Crystal; Space group; experiment; Theory; Volume per atom [Å³ per atom]
SnB2O3F2; P3; -; r2SCAN+rVV10; 10.2
Bi2Sr3O3Te3; R3m, no. 160; -; r2SCAN+rVV10; 26.7
CrTlS2; R-3m, no. 166; CrTlS2 (R3m): volume 19.80 Å³/atom (diffraction); r2SCAN+rVV10; 20.4
zirconium(I) bromide; R-3m, no. 166; volume 24.86 Å³/atom (diffraction); r2SCAN+rVV10; 25.1